Computed values

compound, symmetry, case, experimental value, theory, remark, result
Hf3Y2Zn2, R3m, "Cd_{Zn} (next to 4 Hf, 4 Y and 3 Zn), sublattice concentration 1/8", -, HSE06 hybrid DFT, -, density of states within about 0.4 eV of the Fermi level 0.538 states/eV per atom
super-Cmcm InSb, -, "Ca_{In} (site 2 of 2), x_Ca = 16.7%", -, MN15-L, -, density of states within about 0.4 eV of the Fermi level 0.346 states/eV per atom
AuIn3Mg12, P4/mmm, -, -, mBEEF, -, density of states within about 0.4 eV of the Fermi level 0.414 states/eV per atom
Ta2NbB4, P1, -, -, r²SCAN+rVV10, -, density of states within about 0.4 eV of the Fermi level 0.267 states/eV per atom
Zr6C3N2, C2/m, "neutral N vacancy, 33-atom cell", -, r2SCAN meta-GGA, -, density of states within about 0.4 eV of the Fermi level 0.296 states/eV per atom
L12 Fe3Ge, -, -, "ordered moment = 2.2 μB (for Fe, by magnetisation measurements)", DFT (PBEsol), -, density of states within about 0.4 eV of the Fermi level 0.927 states/eV per atom; spin polarisation near the Fermi level -52.24 %; largest spin moment on one atom 2.140 μB
In4Sn, C2/m, -, -, r2SCAN meta-GGA, -, density of states within about 0.4 eV of the Fermi level 0.440 states/eV per atom
Hf4AuSiC2, Amm2, -, -, r²SCAN+D3(BJ)-ATM, -, density of states within about 0.4 eV of the Fermi level 0.423 states/eV per atom
RuIn2, P4/mmm, "neutral In interstitial, 24-atom cell", -, HISS, -, density of states within about 0.4 eV of the Fermi level 0.369 states/eV per atom
AlNi6Te2, Cm, "neutral Al_{i}, 36-atom host supercell", -, DFT (PBEsol), doubtful: a label or description may not fit the structure that was computed, density of states within about 0.4 eV of the Fermi level 0.697 states/eV per atom
Au2NiSc3, P4/mmm, "Cu_{Ni}, sublattice concentration 1/4", -, r²SCAN+rVV10, -, density of states within about 0.4 eV of the Fermi level 0.696 states/eV per atom
CHfN2Ti2, P-3m1, "Zr_{Hf}, x_Zr = 12.5%", -, TASK, -, density of states within about 0.4 eV of the Fermi level 0.314 states/eV per atom
Hf2Se3Te, C2/m, -, -, rVV10, -, density of states within about 0.4 eV of the Fermi level 0.174 states/eV per atom
RuV3Zr2, P63/mmc, -, -, HSE06 hybrid DFT, -, density of states within about 0.4 eV of the Fermi level 0.670 states/eV per atom
Co3Mn4, R-3, -, -, r2SCAN meta-GGA, -, density of states within about 0.4 eV of the Fermi level 0.795 states/eV per atom; spin polarisation near the Fermi level 57.06 %; largest spin moment on one atom 3.633 μB
B4GaP5, R3m, -, -, DFT (PBEsol), -, density of states within about 0.4 eV of the Fermi level 0.106 states/eV per atom
ordered Zr0.5Ti0.5N, P-3m1, -, -, DFT-LDA, -, density of states within about 0.4 eV of the Fermi level 0.371 states/eV per atom
Sr2Pd3ZnSi4, C222, "Pb substituting for Si (site 3 of 3), 1 in 12", -, HISS, -, density of states within about 0.4 eV of the Fermi level 0.307 states/eV per atom
L10 CoPt, -, "In_{Pt}, sublattice concentration 1/16", -, r2SCAN meta-GGA, -, density of states within about 0.4 eV of the Fermi level 0.796 states/eV per atom; spin polarisation near the Fermi level -64.48 %; net spin moment of the cell 38.26 μB; largest spin moment on one atom 2.175 μB
Al3Co4Ti2, P-3m1, "neutral v_{Co} (14-fold site), 36-atom host supercell", -, DFT (PBEsol), -, density of states within about 0.4 eV of the Fermi level 0.573 states/eV per atom; net spin moment of the cell 0.000 μB; largest spin moment on one atom 0.000 μB
Ag3Cu2La2, C2/m, "Au_{Ag} (11-fold site), sublattice concentration 1/12", -, HSE06 hybrid DFT, -, density of states within about 0.4 eV of the Fermi level 0.503 states/eV per atom
La5Ru2Zn, Fmmm, "neutral Zn vacancy, 32-atom cell", -, DFT (PBEsol), doubtful: it relaxed to a cell whose proportions differ from the given one's by over 8%, density of states within about 0.4 eV of the Fermi level 0.980 states/eV per atom
C6GeSi5Sn2, Cm, "Ga_{Si} (site 2 of 5), x_Ga = 20%", -, optB88-vdW, -, density of states within about 0.4 eV of the Fermi level 0.159 states/eV per atom
HfMgPdZr, P4mm, "Sc_{Hf}, sublattice concentration 1/8", -, HSE06 hybrid DFT, -, density of states within about 0.4 eV of the Fermi level 0.466 states/eV per atom